Computed values

## TiTaMoRu3 in P3m1
PET-MAD-S 1.6 (machine-learned potential) results
remark: without LO-TO splitting
highest Γ-point phonon frequency: 224 cm-1

## TiPtCu in P-6m2
SCAN+rVV10 results
density of states within about 0.2 eV of the Fermi energy: 0.919 states/eV per atom
mean magnitude of the group velocity on the Fermi surface: 4.209 10⁵ m/s

## Zr3S2Se4 in P-3m1, +1% biaxial strain in the (0001) plane
r²SCAN+rVV10 results
total energy per atom referenced to zero strain: 2.242 meV/atom
average in-plane stress (tensile positive): 1.431 GPa

## NaScAg2Cl6 in R3, +1.5% biaxial strain in the (0001) plane, other dimensions held
HSE06+BSE results
binding energy Eb of the lowest-energy direct exciton: 1.179 eV
energy of the lowest optically active exciton: 3.277 eV
n(589 nm) with excitonic effects: 1.925

## InGa3N4 in Pm
PET-OMAD-S (machine-learned potential) results
cell volume per atom: 12.4 Å³ per atom

## SnO in Pmn21, +2% biaxial strain in the (001) plane, other dimensions held
DFT-LDA results
remark: doubtful: it relaxed to a cell whose proportions differ from the given one's by over 8%; without LO-TO splitting
highest Γ-point phonon frequency: 482 cm-1

## InGaAl2N4 in I-42m
r²SCAN results
cell volume per atom: 11.8 Å³ per atom

## TaW2Ge6 in C222
GGA-PBEsol results
intrinsic resistivity at 300 K: 60.8 micro-ohm cm

## Na2AgAuS2 in P-6m2
WC results
calculated E_gap: 0.00 eV

## Zr2Pt2GeC in R3m
B3PW91 results
calculated E_gap: 1.17 eV

## Sc2ZnIn in P4/mmm
rev-vdW-DF2 results
density of states within about 0.4 eV of the Fermi energy: 0.711 states/eV per atom

## Ga3N2As in P3m1, +2% biaxial strain in the (10-10) plane, other dimensions held
PBEsol+D3(BJ) results
calculated E_gap: 0.00 eV

## Sr2As2O2Te3 in C2/m
r²SCAN results
remark: doubtful
direction-averaged optical dielectric constant: 16.26
directionally averaged long-wavelength refractive index: 4.032

## CMn2 in P-3m1, on the lattice of CV2
r²SCAN+SOC results
magnetization M: 1.78 μB per atom

## MnPd2Pb in Fm-3m, on the lattice of MnPd2Sn
HSE results
calculated E_gap: 0.00 eV

## InGa7Sb8 in F-43m
GGA-PBEsol results
formation enthalpy: -0.09 eV atom⁻¹

## CdMgSSe in P-4m2
HISS+SOC results
calculated lowest direct bandgap: 3.060 eV

## Na6OSe2 in P-3m1
r²SCAN results
lowest optical-branch frequency at the BZ center (negative for an imaginary mode): -60.38 cm-1
direction-averaged optical dielectric constant: 3.858
directionally averaged long-wavelength refractive index: 1.964
signed birefringence (nε − nω): 0.024

## Na2PtP2 in Cmcm
DFT-LDA results
remark: without LO-TO splitting
highest Γ-point phonon frequency: 470 cm-1

## Al4GaP3Se3 in Pmm2
HSE results
volumetric mass density: 3.404 g/cm³
⟨dNN⟩: 2.362 Å
length of lattice vector a: 3.863 Å
b: 11.59 Å
cell parameter along the c axis: 5.530 Å
avg. distance from Ga to its 4 NNs: 2.379 Å

## CsLiS in P-6m2
MACE-MPA-0 (machine-learned potential) results
elastic stiffness c44: 11.78 GPa
Poisson's ratio (Voigt–Reuss–Hill average): 0.238
isotropic aggregate VP: 3.669 km/s
vt (polycrystal): 2.150 km/s
Debye temperature derived from elastic moduli: 233.6 K

## scheelite-type CaMoO4, -1% uniaxial strain along [001]
r²SCAN results
calculated E_gap: 3.80 eV
experiment: unstrained CaMoO4 (I41/a): band gap 3.87 eV (powder, optical band gap)

## MgCd2HgO4 in R3m
HSE results
calculated lowest direct bandgap: 0.803 eV
mh* (harmonic average over directions): 0.529 m0

## B5N3PAs in Imm2, +4.5% biaxial strain in the (100) plane
B3PW91 results
calculated lowest direct bandgap: 1.509 eV